Computed values

Cs2PdHgCl6 (space group I4/mmm), (100) surface, 14.8 Å film by HSE03 → calculated band gap 2.53 eV
CuHfTi (110) (space group I4mm), 4.3-Å-thick slab by DFT-HSE06 → calculated band gap 0.00 eV
L12 FeNi3 (311), 5.3-Å-thick slab by DFT-HSE06 → calculated band gap 0.00 eV
LaO4V (001) (space group I41/a), 14.8-Å-thick slab by DFT (LDA) → calculated band gap 2.99 eV [experiment: bulk LaO4V (monoclinic monazite, P21/c): band gap 3.5 eV (powder)]
Y3Rh2NiIn3 (space group P-62m), (10-10) surface, 12.8 Å film by DFT-HSE06 → calculated band gap 0.00 eV
NbO4Sr2 (100) (space group I4/mmm), 8.0-Å-thick slab by TASK → calculated band gap 0.00 eV
AlCu2Pt (space group C2/m) by DFT-HSE06 → calculated band gap 0.00 eV
ordered RuAl1.5Ga0.5 (space group C2) by DFT-HSE06 → calculated band gap 0.61 eV
IrPtTi (10-10) (space group P63/mmc), 11.3-Å-thick slab by HSE03+SOC → calculated band gap 0.00 eV
GeLi2O4Zn (010) (space group Pmn21), 11.0-Å-thick slab by DFT-r2SCAN → calculated band gap 3.88 eV
AlNbTiW (space group P4mm) by PBEsol+DMFT → calculated band gap 0.00 eV
HInRbSb (space group R3m) by DFT-HSE06 → calculated band gap 1.37 eV
AlCaGaMg5 (space group C2/c) by DFT-PBEsol → calculated band gap 0.00 eV
GdOPZn (11-20) (space group R-3m), 5.8-Å-thick slab by DFT-r2SCAN → calculated band gap 1.39 eV
RhTi3 (001) (space group Cmcm), 17.5-Å-thick slab by rev-vdW-DF2 → calculated band gap 0.00 eV
MgNi2H3 (space group Cmce), (110) surface, 4.0 Å film by EV93 → calculated band gap 0.00 eV
ordered PbS0.25Se0.5Te0.25 (space group P4/mmm) by HISS+SOC (remark: doubtful: the gap is so narrow that the bands may be crossed or inverted) → calculated band gap 0.05 eV
ClGdO3Se (space group Pnma) by HISS → calculated band gap 6.61 eV
VCr2Mn3 (space group P4/mmm), (101) surface, 8.0 Å film by BEEF-vdW → calculated band gap 0.00 eV
Cd2MgS3 (100) (space group Cmc21), 6.1-Å-thick slab by DFT-HSE06 → calculated band gap 3.43 eV
Hf3MoRu2 (110) (space group P4/mmm), 4.5-Å-thick slab by DFT-PBEsol → calculated band gap 0.00 eV
Ag9Cu (110) (space group P4/m), 9.0-Å-thick slab by DFT-HSE06 → calculated band gap 0.00 eV
CaInAs (space group P4/nmm), (110) surface, 11.7 Å film by WC → calculated band gap 0.00 eV
AgPd2V (110) (space group P4/mmm), 7.8-Å-thick slab by DFT-HSE06 → calculated band gap 0.00 eV
CaNbBi2O8 (space group Cmmm), (100) surface, 10.4 Å film by DFT-HSE06 → calculated band gap 0.00 eV
ScCuSe2 (space group P3m1), (11-20) surface, 7.8 Å film by HISS → calculated band gap 2.72 eV
AgAu2Zn, thin film exposing the (110) face, ~10 Å thick by DFT-PBEsol → calculated band gap 0.00 eV
TaWReS6 (space group Cm) by rVV10 → calculated band gap 0.53 eV
ordered YTe0.5S0.5 (11-20) (space group R3m), 9.9-Å-thick slab by DFT-HSE06 → calculated band gap 0.00 eV
BiHfZr (100) (space group Pnma), 11.2-Å-thick slab by DFT-HSE06 → calculated band gap 0.00 eV
GaPd6Sr2 (space group C2/m) by HISS → calculated band gap 0.00 eV
FePt5Zn4 (space group P4/mmm), (110) surface, 7.9 Å film by HISS → calculated band gap 0.00 eV